Computed values

[DFT (r2SCAN)] sodium niobium nitride NaNbN2 [P2/c, #13]: V/N = 12.1 Å³ per atom
[DFT (r2SCAN)] TaAsO4 [P21/c]: V/N = 13.6 Å³ per atom
[DFT (r2SCAN)] barium strontium molybdenum oxide Ba2SrMoO6 [P21/c, #14]: V/N = 15.8 Å³ per atom
[DFT (r2SCAN)] Zr2KO2N [R3m, #160]: V/N = 13.5 Å³ per atom
[DFT (r2SCAN)] BaAl4 intermetallic [Imma, #74]: V/N = 23.8 Å³ per atom
[DFT (r2SCAN)] titanium rhenium silicide Ti3Re23Si3 [Cm, #8]: V/N = 14.7 Å³ per atom
[DFT (r2SCAN)] Ti3Re2NiCu3 intermetallic [I4mm, #107]: V/N = 13.6 Å³ per atom
[DFT (r2SCAN)] lithium indium nitride Li3InN2 [Ibam, #72]: V/N = 11.3 Å³ per atom
[r²SCAN+rVV10] SnK3Po3 [P21/c, #14]: V/N = 41.8 Å³ per atom
[r²SCAN+rVV10] indium sulfide InS [P63/mmc, #194]: V/N = 26.4 Å³ per atom; vs experiment: InS (Pnnm): volume 23.29 Å³/atom (diffraction)
[r²SCAN0] Ca15ZnO16 [P42/nmc]: V/N = 14.1 Å³ per atom
[r²SCAN+U] aluminum vanadium oxide Al3VO6 [C2/m, #12]: V/N = 9.9 Å³ per atom